Simulation summary

| Formula | Space group | System | Functional | Calculated minimum direct band gap [eV] | expt. |
|---|---|---|---|---|---|
| LaCu2InO4 | P-3m1 | (11-20) surface, 3.6 Å film | r2SCAN+rVV10 | 1.550 | - |
| CsGaH4 | Pnma | - | HSE | 6.103 | - |
| MgAc2O4 | I4/mmm | (100) surface, 9.8 Å film | HISS | 3.620 | - |
| HfSe2 | R-3m | two-dimensional crystal, 4 layers | HSE06+D3 | 2.235 | bulk HfSe2 (1T, P-3m1): smallest direct gap = 2.02 eV (reflectivity) |